Calculated properties

formula, symmetry, case, method, remark, cell volume per atom [Å3/atom], measured
tetragonal InVO4, I41/a, -, PBEsol, -, 10.9, InVO4 (Cmcm): volume 13.53 Å³/atom (diffraction)
orthorhombic HgGePAs, I212121, -, PET-OMAD-S (machine-learned potential), -, 23.5, -
orthorhombic Ag8InSn3, Imm2, -, PBEsol, -, 18.8, -
tetragonal Lu10CuAu, I4/mmm, +1.2% uniaxial strain parallel to [001], PET-OMAD-S (machine-learned potential), -, 25.0, -
rhombohedral BaRhCu2, R-3m, -, BEEF-vdW, -, 22.5, -
orthorhombic BaScAgS2Se, Cmcm, -, PBEsol, -, 23.0, -
Rb4ClBr3, Pm-3m, +1.2% uniaxial strain along [110], HSE06, -, 41.3, -
RuCoGa2, C2/m, -, PBEsol, -, 12.5, -
TaNbW2Mo8, P-1, -, r²SCAN, -, 16.0, -
PdZn2, P4/mmm, -, rSCAN, -, 17.2, -
Al7P2As3Sb2, R3m, -, r²SCAN, -, 23.9, -
BeCd3ZnTe5, R3m, -, PET-OMat-S (machine-learned potential), -, 32.1, -
tetragonal HfO2, P42/nmc, ε_biax = +2.4% in the (100) plane, HISS, -, 11.3, unstrained HfO2 (P21/c): volume 11.53 Å³/atom (diffraction)
orthorhombic Cu2PtAl3, Cmmm, -, PBEsol, -, 13.5, -
monoclinic SnClI, C2/m, -, rVV10, doubtful: it relaxed to a cell whose proportions differ from the given one's by over 8%, 35.2, -
orthorhombic CaSO2, Aea2, -, Hartree-Fock, -, 15.2, -